First-principles data

r2SCAN gives Mg3PtZn3Ge2 (P-62m, #189) an intrinsic resistivity at 300 K of 14.1 uOhm cm.

r2SCAN gives Y2SiTe (I41/amd, #141) (constrained to the Y2SiSe lattice) (remark: doubtful) a phonon contribution to the basal-plane electrical resistivity at 300 K of 28.14 uOhm cm, a ρ_c (phonon-limited, 300 K) of 24.56 uOhm cm, a λ_ep of 0.108 and an electronic mean free path ℓ at 300 K of 23.32 nm.

PBEsol predicts that BaPdSb2 (Cmcm) (remark: doubtful) has a density of electronic states g(E) within roughly 0.2 eV on either side of the Fermi level of 0.308 states/eV per atom.

PBEsol gives GaAlNSb (Cc, #9) an incompressibility of 98 GPa.

r2SCAN gives HgBe3S2Te2 (R3m, #160) a ρ of 5.173 g/cc, an avg. NN distance r_NN of 2.344 Å, a lattice parameter along the a axis of 3.475 Å, a unit-cell edge length c of 50.38 Å and a mean bond length between the Be site and its 4 nearest neighbours of 2.212 Å.

HSE06 predicts that TaCrSiC3 (P3m1, #156) has an incompressibility of 190 GPa.

r2SCAN predicts that Ga4Sb3P (P-43m) has a calculated E_g^dir of 0.480 eV.

PBEsol predicts that VCu3 (P4/mmm, #123) has an atomic volume of 11.7 Å^3/atom.

r2SCAN predicts that ordered MgAl1.5Ga0.5O4 (Cm, #8) (remark: doubtful) has an orientationally averaged effective hole mass (harmonic average) of 1.347 m_0.

optB88-vdW gives Al2PSb (R3m) (+2.25% uniaxial strain along [0001]) a minimum optical phonon frequency ω_min at the Γ point (imaginary modes negative) of 47.13 cm-1.

r2SCAN predicts that Cu2Sn2As3Sb (C2) has a θ_D from elastic constants of 185.8 K.

PBEsol predicts that Sc3SiO (P4/mbm) has an incompressibility of 121 GPa.

PET-MAD-S 1.6 (machine-learned potential) gives Li2ThGeSe2S2 (P2/m) (remark: doubtful: the cell and its end members may not have kept one structure) a Li2ThGeSe4–Li2ThGeS4 mixing energy (P2/m endmembers as reference) of 25.21 meV/atom.

HSE06 gives ordered Mg0.5Zn0.5Sr (Fm-3m, #225) (constrained to the MgLa2Zn lattice) a calculated band gap E_g of 0.00 eV.

r2SCAN gives ordered ZnGa0.5Al0.5 (C2/m, #12) (at p = 4 GPa) a first-shell Al bond distance (max.) of 2.768 Å and a ΔV/V_0 of -4.272 %.

LDA predicts that cubic GeTe (Fm-3m) has an atomic volume of 25.3 Å^3/atom. Experiment gives GeTe (Fm-3m) a volume of 27.27 Å³/atom (diffraction).